Simulation summary

Formula; Space group; Case; observed; Functional; Remark; Result
Ni2TaLaSi2; P63/mmc; -; -; r²SCAN; -; "density 8.05 g/cm³; energy above competing phases 47 meV/atom; cohesive energy 5.78 eV/atom; states at Fermi level 0.69 per eV per atom"
ThNd6Se8; Fm-3m; -; -; r²SCAN; 4f moments left out; magnetic moment 0.00 μB per atom
Pd2P; Pa-3; -; -; r²SCAN; -; "density 8.54 g/cm³; energy above competing phases 196 meV/atom; cohesive energy 4.17 eV/atom; states at Fermi level 0.57 per eV per atom"
NaMg6AlGe3O13(OH)F; P-1; -; -; HSE06; -; calculated least direct gap 4.84 eV
Nb3Ge; P4/mmm; V_Nb^{0} defect; -; r²SCAN; -; change of the net moment by a vacancy 0.00 μB
AuPb3K5I12; Pm; -; -; r²SCAN; -; volume 48.2 Å³ per atom
Hf2Hg; I4/mmm; -; -; r²SCAN; -; "shear modulus 56 GPa; Young's modulus 146 GPa"
Mo2CS2; Cmcm; spin polarization neglected; -; r²SCAN; -; "density 5.58 g/cm³; cohesive energy 5.08 eV/atom; states at Fermi level 0.573 per eV per atom"
Bi2CaO6; P321; Cu_i defect; -; r²SCAN; -; "binding energy of one added Cu atom 0.60 eV; volume that one added Cu atom takes up 21.8 Å³; change of the cell's net moment with one Cu atom added 1 μB"
Sc5Hf2Ta3Os10; I4/mmm; (101) surface; -; r²SCAN; -; surface energy 2.94 J/m²
PtLa6I10; P-1; -; -; HSE06; -; calculated band gap 0.62 eV
Ti2HfRbN4; P21/m; -; -; r²SCAN; -; bulk modulus 166 GPa
Cs3YI6; P21/c; -; -; PBE0; -; formation energy -1.72 eV per atom
ScSe3; P-31m; -; -; rev-vdW-DF2; -; formation energy -0.87 eV per atom
GaBe2PN4; Pmn21; Na_i defect; -; the study of a defect (r2SCAN, against HSE06's band edges); -; "defect's formation energy in mid-gap, under the growth that favours it 5.36 eV; mid-gap cost of interstitial Na from its element 5.19 eV"
NbTl3S4; I-43m; -; -; r2SCAN+rVV10; -; volume 27.8 Å³ per atom
AgBeAuO4; Cmme; -; -; DD-r2SCANH with spin-orbit coupling; -; calculated band gap 1.37 eV
CuNb3; P4/nmm; (110) face; -; r²SCAN; -; work function 4.53 eV
Ga4Co5Fe; P4/mmm; -; -; r²SCAN; -; "largest atomic moment 3.09 μB; magnetisation 0.51 T; size of the spin polarisation at Fermi level 5 %; lead of parallel spins over the best other order 118 meV per magnetic atom"
TaSc2S6; R-3; -; -; r2SCAN+D4; -; "exfoliation energy 21.5 meV/Å²; exfoliation energy without the dispersion term 9.6 meV/Å²"
GaLi3K2Se4; Ibam; -; -; HSE06; -; calculated band gap 3.22 eV
MoAlO5; C2/c; -; -; r2SCAN+U; -; magnetic moment 0.00 μB per atom
TlZr7Hf3C9Sb; P3m1; -; -; r²SCAN; -; "elongation of the equilibrium shape 1; flatness of the equilibrium shape 19.42; share of the equilibrium shape on its main form of face 91 %; mean surface energy of the equilibrium shape 0.40 J/m²"
W3TaHf2; P-3m1; -; -; r²SCAN; -; bulk modulus 204 GPa
Pt2CuIn; P4/mmm; (110) surface; -; r²SCAN; -; surface energy 1.60 J/m²
Al7Ag2Ca3; R-3m; (10-14) face; -; r²SCAN; -; surface energy 1.05 J/m²
Cd3Li2S4; P42/nmc; -; -; r2SCAN+rVV10; -; calculated band gap 2.00 eV
Pb2O3; P21/c; -; volume = 15.28 Å³/atom (diffraction); r²SCAN; -; volume 17.7 Å³ per atom
Sr3WO6; R-3; -; -; r2SCANh; -; "calculated least direct gap 4.55 eV; density 5.66 g/cm³; energy above competing phases 23 meV/atom"
Cd2Rb2BrCl5; Pmc21; (210) face; -; r2SCAN+rVV10; -; surface energy 0.34 J/m²
ZnSeO4; I-4; (001) face; -; r²SCAN; -; surface energy 0.51 J/m²
Sr11Ta3O18; P-3; (11-20) surface; -; r²SCAN; -; adsorption energy of whole CH4 in r2SCAN -0.22 eV